Computed values

We ran DFT (PBE) on LaNaOS (space group P4/nmm) and found that its electron effective mass is 0.39 m_e.
Experimentally, Bi2S3 (Pnma) has an electron mass of 0.76 m_e (polycrystal, 3.4e+19 carriers per cm³, 295 K). When bismuthinite (Bi<sub>2</sub>S<sub>3</sub>) (space group Pnma) is calculated with DFT (PBE), the electron effective mass is 0.33 m_e.
We ran r2SCAN+D3(BJ) on beta-Hg<sub>2</sub>MoO<sub>4</sub> (+2.4% uniaxial strain along [001], other dimensions held) (remark: doubtful) and found that its electron effective mass is 1.02 m_e.
We ran DFT-LDA on GaAl<sub>2</sub>P<sub>3</sub> (space group I-4m2) (-1% biaxial strain in the (100) plane) and found that its electron effective mass is 0.33 m_e.
We ran r2SCAN meta-GGA on Cs<sub>3</sub>LaBr<sub>6</sub> (space group Fm-3m) and found that its electron effective mass is 0.46 m_e.
We ran r2SCAN meta-GGA on ZrSiO<sub>4</sub> (space group P2) and found that its electron effective mass is 2.04 m_e.
We ran r2SCAN meta-GGA on Al2BiAs (space group P-4m2) and found that its electron effective mass is 0.07 m_e.
When Bi4AsO4I (space group C2/m) is calculated with r2SCAN meta-GGA, the electron effective mass is 0.17 m_e.
When CdZnSn<sub>2</sub>O<sub>6</sub> (space group R3) is calculated with DFT (PBE), the electron effective mass is 0.16 m_e.
When NaAuRe2O8 (space group I-4) is calculated with PBEsol+U, the electron effective mass is 0.71 m_e.
When PbSnS<sub>2</sub> (space group P3m1) is calculated with r2SCAN+rVV10, the electron effective mass is 0.54 m_e.
We ran r2SCAN+rVV10 on BiTaC<sub>2</sub> (space group P6<sub>3</sub>mc) and found that its electron effective mass is 0.52 m_e.
When NaLiHgTe2 (space group P-4m2) is calculated with PBE+D3(BJ), the electron effective mass is 0.07 m_e.
When MgZnGe2O6 (space group R3) (+1.2% uniaxial strain along [11-20]) is calculated with DFT-LDA, the electron effective mass is 0.27 m_e.
In the lab, ZnS (phase not stated) at ambient pressure shows an electron mass of 0.28 m_e (300 K). When 10H-ZnS (at 3 GPa) is calculated with DFT (PBE), the electron effective mass is 0.18 m_e.
We ran DFT (PBEsol) on Ti<sub>3</sub>ZrO<sub>8</sub> (space group Pmm2) (on the lattice of Hf3ZrO8) (remark: doubtful) and found that its electron effective mass is 0.92 m_e.
We ran r2SCAN meta-GGA on CdSnO<sub>3</sub> (space group C2/m) (+2.4% uniaxial strain along [010], other dimensions held) and found that its electron effective mass is 0.21 m_e.
We ran PBE+D3 on InGaSSe (space group R3m) and found that its electron effective mass is 0.12 m_e.
When Al<sub>5</sub>P<sub>3</sub>As<sub>2</sub> (space group R3m) is calculated with DFT (PBEsol), the electron effective mass is 0.32 m_e.
When MgHg3Ge2Se8 (space group C2) (-0.8% biaxial strain in the (001) plane) is calculated with DFT (PBE), the electron effective mass is 0.09 m_e.
We ran DFT (PBEsol) on Zr3HfO8 (space group Pmm2) (+1.5% uniaxial strain along [100], other dimensions held) and found that its electron effective mass is 0.78 m_e.
We ran DFT (PBE) on Mg2ZnSTe2 (space group P3m1) and found that its electron effective mass is 0.16 m_e.
We ran DFT (PBE) on SnSi<sub>4</sub>C<sub>5</sub> (space group P3m1) (-2% uniaxial strain along [1-100]) and found that its electron effective mass is 0.37 m_e.
We ran DFT (PBEsol) on In<sub>2</sub>Al<sub>3</sub>P<sub>3</sub>As<sub>2</sub> (space group R3m) (+2.4% biaxial strain in the (0001) plane, other dimensions held) and found that its electron effective mass is 0.09 m_e.
We ran LAK on pseudobrookite MgTi<sub>2</sub>O<sub>5</sub> (remark: doubtful) and found that its electron effective mass is 2.01 m_e.
When ScAlO<sub>3</sub> (space group C2/c) (at 8 GPa) is calculated with TPSS, the electron effective mass is 2.15 m_e.
When NaAgTaNbO<sub>6</sub> (space group R3) is calculated with DFT (PBE), the electron effective mass is 1.99 m_e.
We ran DFT (PBEsol) on Al<sub>2</sub>PAs (space group R3m) and found that its electron effective mass is 0.31 m_e.
We ran DFT (PBE) on rutile-type CaBr<sub>2</sub> and found that its electron effective mass is 0.85 m_e.
When Ba4PbHf5O15 (space group P4/mmm) (on the lattice of Ba4PbTi5O15) is calculated with DFT (PBE), the electron effective mass is 0.48 m_e.
We ran DFT (PBE) on HfGeO<sub>4</sub> (space group I-4m2) (on the lattice of HfTiO4) and found that its electron effective mass is 0.51 m_e.
We ran r2SCAN+D3(BJ) on GeSiAs<sub>2</sub>O (space group Cc) and found that its electron effective mass is 0.35 m_e.